Calculated properties

Ba6IrPtAu2 (R3), neutral Ba vacancy (site 1 of 2), 30-atom cell by r²SCAN => mean outward relaxation of the nearest neighbours around the defect -0.112 Å, displacement d_max of the most displaced host atom 1.032 Å
MgPt2Al2 (Pmmn) by GGA-PBEsol => average DOS within approximately ±0.4 eV of the Fermi level 0.391 states/eV per atom
Ru2ZrSc (Fm-3m, cubic), (110)-oriented surface, 9.0 Å thick film by r2SCAN+rVV10 => vacuum work function 4.23 eV
ordered Cd0.8Zn0.2S0.2Te0.8 (R3m, rhombohedral), Se-for-Te substitution (SeTe) (site 1 of 4), 1 in every 16 substituted by r²SCAN => unit cell dimension a 4.460 Å, cell parameter along the c axis 54.82 Å, average of the 4 shortest interatomic distances from the doping site 2.664 Å, volume change per atom -1.016 %
NiCaO3 (R-3c, rhombohedral), Na-for-Ca substitution (NaCa), 1 in every 8 substituted by HSE (remark: doubtful: it includes the strain energy of another functional's geometry) => energy of substitution 5.84 eV
Cu8Pd3NiSi4 (Immm, orthorhombic) by r²SCAN => atomic volume 12.2 A^3/atom
ordered SnSi2.5Ge0.5C (Cm, monoclinic) by BLYP (remark: doubtful: it includes the strain energy of another functional's geometry) => SnSi3C–SnGe3C mixing energy (Cm endmembers as reference) -33.53 meV/atom
ordered ZrZnGa0.5Al0.5 (P-6m2, hexagonal), (11-20)-oriented surface, 8.5 Å thick film by r²SCAN => vacuum work function 4.46 eV
PdCs2H4 (P42/mnm, tetragonal), neutral missing Pd atom (VPd), 28 atoms per supercell by DFT-LDA => calculated largest gap near EF 1.936 eV, calculated gap between the highest occupied and lowest unoccupied levels 1.936 eV
SnZrS2Te2 (P3m1, trigonal), Fe-for-Sn substitution (FeSn) (next to 6 Te), 1 in every 8 substituted by r2SCAN+rVV10 => average DOS within approximately ±0.4 eV of the Fermi level 0.342 states/eV per atom, spin polarisation near the Fermi level -5.57 %, largest single-site spin moment (m_max) 3.076 Bohr magnetons
Sn3Nb2 (Cmce, orthorhombic), (001)-oriented surface, 10.6 Å thick film by r²SCAN => calculated Eg 0.00 eV
stibnite Sb2S3, sheet, number of layers: 1 by r2SCAN+rVV10 (remark: doubtful: it includes the strain energy of another functional's geometry) => formation energy -0.26 eV/atom
Ti3S5Te (P3m1, trigonal), neutral missing S atom (VS) (site 5 of 5), 36 atoms per supercell by HSE06+D3(BJ) => average DOS within approximately ±0.4 eV of the Fermi level 0.334 states/eV per atom
PtTeCl2, neutral missing Pt atom (VPt) in a sheet, 32 atoms per supercell by GGA-PBEsol (remark: doubtful) => IP 6.52 eV
In3Ti3Sc (P63/m, hexagonal) by GGA-PBEsol => atomic volume 19.4 A^3/atom
ordered K0.5Na0.5TlO (Cm, monoclinic) by r2SCAN+D3(BJ)-ATM => me* 0.40 m_0
Hf2ScN3 (P-3m1, trigonal), (10-10)-oriented surface, 11.0 Å thick film by r2SCAN+SOC => calculated Eg 0.00 eV
Lu2SrO4 (Cmcm, orthorhombic), neutral Kr interstitial defect (Kr_i), 28 atoms per supercell by r2SCAN+SOC => calculated largest gap near EF 2.609 eV, calculated gap between the highest occupied and lowest unoccupied levels 2.609 eV
Bi3PtBa (Pmn21, orthorhombic), (010)-oriented surface, 19.6 Å thick film by HSE => average DOS within approximately ±0.2 eV of the Fermi level 0.364 states/eV per atom
Au3Nb (P4/mmm, tetragonal), Zn-for-Au substitution (ZnAu) (next to 8 Au and 4 Nb), 1 in every 24 substituted by HSE => energy of substitution -0.17 eV
Sn3RhRu2U3 (P-6, hexagonal) by DFT-LDA => average DOS within approximately ±0.4 eV of the Fermi level 2.014 states/eV per atom, spin polarisation near the Fermi level 62.83 %, largest single-site spin moment (m_max) 1.544 Bohr magnetons
LiCN (Pnma, orthorhombic) by HSE => atomic volume 17.9 A^3/atom; vs experiment: volume 17.69 Å³/atom (diffraction)
RbCuF3 (Cmmm), Ba substituting for Rb, 1 in 6 by r2SCAN+SOC => average DOS within approximately ±0.4 eV of the Fermi level 0.377 states/eV per atom
Co3ZrHf2 (P4/mmm, tetragonal), (110)-oriented surface, 6.6 Å thick film by GGA-PBEsol => average DOS within approximately ±0.2 eV of the Fermi level 0.700 states/eV per atom, largest single-site spin moment (m_max) 0.000 Bohr magnetons
ordered Sn0.2Si0.8 (Imma, orthorhombic) by HSE => calculated largest gap near EF 0.572 eV, calculated gap between the highest occupied and lowest unoccupied levels 0.572 eV
Sc3SeS2 (Immm, orthorhombic), (100)-oriented surface, 5.5 Å thick film by DFT-LDA => average DOS within approximately ±0.2 eV of the Fermi level 0.618 states/eV per atom
ordered In0.625Ga0.375Se0.5S0.5 (P1, triclinic), Br-for-Se substitution (BrSe) (site 2 of 4), 1 in every 8 substituted by SevenNet-0 (machine-learned potential) (remark: doubtful: it includes the strain energy of another functional's geometry) => energy of substitution -0.04 eV
Ag2AuIn (Imm2) by r²SCAN => ρ 11.91 g/cm³, mean distance to the closest neighbouring atom 2.897 Å, mean separation ⟨d⟩ between silver and its 12 closest neighbors 2.966 Å, mean separation ⟨d⟩ between gold and its 12 closest neighbors 2.967 Å
InZnLaMg (F-43m, cubic) by r²SCAN => unit cell dimension a 7.322 Å
ZrSc5P6 (C2/m, monoclinic), neutral antisite Zr on the Sc sublattice (ZrSc) (site 2 of 3), 36 atoms per supercell by MN12-L => average DOS within approximately ±0.4 eV of the Fermi level 0.212 states/eV per atom
Sc2Se2Te (Immm, orthorhombic), Sb-for-Te substitution (SbTe), 1 in every 9 substituted by GGA-PBEsol (remark: doubtful: the moment doesn't fit the electron count, so bands are partly filled on this k-mesh) => net μ_spin per cell 0.750 Bohr magnetons, largest single-site spin moment (m_max) 0.263 Bohr magnetons
AuFeSb4 (P2/m, monoclinic), (110)-oriented surface, 9.4 Å thick film by WC => vacuum work function 4.56 eV